First-principles data

Q: What does HSE06+D3 give for CrB-type ScSi?
A: The E_form is -0.99 eV/atom.

Task: estimate the r²SCAN+D3 result for t-Se.
Answer: average volume per atom 27.1 A^3/atom
When it is measured, the volume is 27.26 Å³/atom (diffraction).

Q: What does PET-OMat, harmonic, on a structure that the potential relaxed and DFT didn't give for Bi2MnTe4 (R-3m) (remark: without LO-TO splitting)?
A: The top zone-centre optical mode is 143 cm-1.

Task: estimate the DFT (PBE) result for BaV6O11 (#194).
Answer: E_form -2.42 eV/atom

Q: What does r²SCAN+rVV10 give for RbCuZrS3 (#63)?
A: The E_form is -1.51 eV/atom.

Task: estimate the rVV10 result for hexagonal WC (#187).
Answer: shear modulus of a randomly oriented polycrystal 270 GPa, effective isotropic Young modulus Y 652 GPa, Poisson's ratio of a randomly oriented polycrystal 0.205, c11 674 GPa, c12 218 GPa and c13 161 GPa
In experiments on WC (P-6m2), the shear modulus is 282 GPa (hexagonal), the Young's modulus is 710 GPa, the Poisson's ratio is 0.21 (ceramic), the C11 is 720 GPa (single crystal), the C12 is 254 GPa (single crystal) and the C13 is 267 GPa (single crystal).

Task: estimate the DFT (PBEsol) result for L12 FePt3 (#221).
Answer: E_form -0.19 eV/atom
Measurements on it find a formation enthalpy of -82.6 kJ/mol (give or take 0.024).

Task: estimate the r²SCANh result for magnetite (Fe3O4) (Fd-3m).
Answer: average volume per atom 10.5 A^3/atom
In experiments on it, the volume is 10.57 Å³/atom (diffraction).

Task: estimate the r²SCAN+rVV10 result for ilmenite-type CoTiO3.
Answer: average volume per atom 10.1 A^3/atom
When it is measured, the volume is 10.31 Å³/atom (diffraction).

Q: What does SCAN give for H4B2O4 (#14)?
A: The E_form is -1.45 eV/atom.
In the lab, H4B2O4 (phase not stated) shows a formation enthalpy of -1410 kJ/mol (single crystal, 298.15 K, solution reaction calorimetry).

Q: What does PBE+D3 give for CsCl-type YRh?
A: The average volume per atom is 19.5 A^3/atom.
When YRh (Pm-3m) is measured, the volume is 19.77 Å³/atom (diffraction).

Task: estimate the PBE0 result for chalcopyrite CuAlS2 (#122).
Answer: theoretical E_gap 3.85 eV
Measurements on CuAlS2 (I-42d) find a band gap of 3.49 eV (300 K, optical).

Q: What does BLYP give for L10 FePt (#123)?
A: The magnetic moment is 1.66 μB/atom.
In the lab, it shows a net moment of 1.7 μB/atom.

Task: estimate the vdW-DF2 result for TlCl (Pm-3m).
Answer: shear modulus of a randomly oriented polycrystal 8.19 GPa, effective isotropic Young modulus Y 22.0 GPa, Poisson's ratio of a randomly oriented polycrystal 0.344, c11 41.5 GPa, c12 14.5 GPa and c13 14.5 GPa
Measurements on it find a shear modulus of 9.3 GPa, a Young's modulus of 24 GPa, a Poisson's ratio of 0.33, a C11 of 40.3 GPa (cubic, single crystal, 298 K) and a C12 of 15.3 GPa (single crystal).

Task: estimate the r²SCAN+D4 result for Ti2AlC MAX phase (#194).
Answer: shear modulus of a randomly oriented polycrystal 125 GPa, effective isotropic Young modulus Y 294 GPa, Poisson's ratio of a randomly oriented polycrystal 0.172, c11 330 GPa, c12 66.9 GPa and c13 63.5 GPa
When Ti2AlC (P63/mmc) is measured, the shear modulus is 119 GPa (polycrystal, resonant ultrasound spectroscopy), the Young's modulus is 277 GPa (MAX phase) and the Poisson's ratio is 0.19.

Task: estimate the DFT (PBEsol) result for SrB4O7 (Pmn21).
Answer: E_form -2.72 eV/atom
In experiments on SrB4O7 (Pmn21), the formation enthalpy is -3332.6 kJ/mol (orthorhombic, 298 K).

Q: What does r²SCAN+rVV10 give for europium iron garnet (Eu3Fe5O12)?
A: The average volume per atom is 12.0 A^3/atom.
Experiment gives it a volume of 12.20 Å³/atom (diffraction).

Q: What does HSE06 hybrid DFT give for chalcopyrite CuGaS2 (#122)?
A: The shear modulus of a randomly oriented polycrystal is 37.6 GPa, the effective isotropic Young modulus Y is 97.3 GPa, the Poisson's ratio of a randomly oriented polycrystal is 0.295, the c11 is 109 GPa, the c12 is 61.9 GPa and the c13 is 64.7 GPa.

Q: What does optB86b-vdW give for SrCu2O2 (I41/amd)?
A: The E_form is -1.51 eV/atom.

Task: estimate the RPBE result for NdGaO3 (#62) (remark: without LO-TO splitting).
Answer: top zone-centre optical mode 607 cm-1

Task: estimate the HSE06 hybrid DFT result for CaTi2O4-type MgCr2O4.
Answer: theoretical E_gap 3.98 eV
In experiments on MgCr2O4 (Fd-3m), the optical gap is 1.95 eV (nanostructure, diffuse reflectance).

Q: What does PBE+D3 give for delafossite LaCuO2 (remark: the highest of several in any direction)?
A: The LO(Γ) frequency is 682 cm-1.

Task: estimate the PET-OMat, Reuss's bound at 300 K, on a structure that the potential relaxed and DFT didn't result for alpha-Zr (P63/mmc).
Answer: incompressibility 87 GPa
In the lab, it shows a bulk modulus of 94.9 GPa (hcp).

Task: estimate the revTPSS result for YGa2 (P6/mmm).
Answer: E_form -0.76 eV/atom
Experimentally, YGa2 (P6/mmm) has a formation enthalpy of -204 kJ/mol (give or take 0.024, by direct synthesis calorimetry).

Task: estimate the RPBE result for γ-CuBr (F-43m).
Answer: low-frequency dielectric constant 10.7
In experiments on it, the static permittivity is 7.9 (300 K).

Task: estimate the LAK result for beta-brass (CuZn).
Answer: c33 136 GPa, c44 94.2 GPa and c66 94.2 GPa
In the lab, it shows a C44 of 82.4 GPa (bcc, single crystal, ordered).

Q: What does r²SCAN-L give for hcp Zn (P63/mmc)?
A: The average volume per atom is 15.2 A^3/atom.
In the lab, it shows a volume of 15.21 Å³/atom (diffraction).

Task: estimate the r²SCAN+D4 result for Tl4Nb2S11 (#2).
Answer: unit-cell parameter a 7.864 Å, unit-cell edge length b 8.923 Å, unit-cell parameter c 13.354 Å, α 72.50 deg, lattice parameter β 88.55 deg and unit cell angle ∠(a, b) 85.72 deg

Task: estimate the vdW-DF3-opt2 result for YTe3 (Cmcm).
Answer: E_form -0.96 eV/atom

Task: estimate the RPBE result for CaO.
Answer: longitudinal acoustic velocity (vL) 7.63 km/s, transverse sound speed cT 4.62 km/s and Debye temp. 621 K
Measurements on it find a longitudinal speed of sound of 8.118 km/s (rock salt, 298 K, Hill average of single-crystal constants, ultrasonic pulse), a transverse speed of sound of 4.739 km/s (rock salt, 273 K, Hill average of single-crystal constants, ultrasonic pulse) and a Debye temperature of 680 K.

Task: estimate the LAK result for KF (Fm-3m).
Answer: average volume per atom 18.4 A^3/atom
Experiment gives KF (Fm-3m) a volume of 19.11 Å³/atom (diffraction).

Q: What does revPBE+D3 give for cattierite (CoS2)?
A: The average volume per atom is 13.2 A^3/atom.
Experimentally, it has a volume of 14.16 Å³/atom (295 K, diffraction).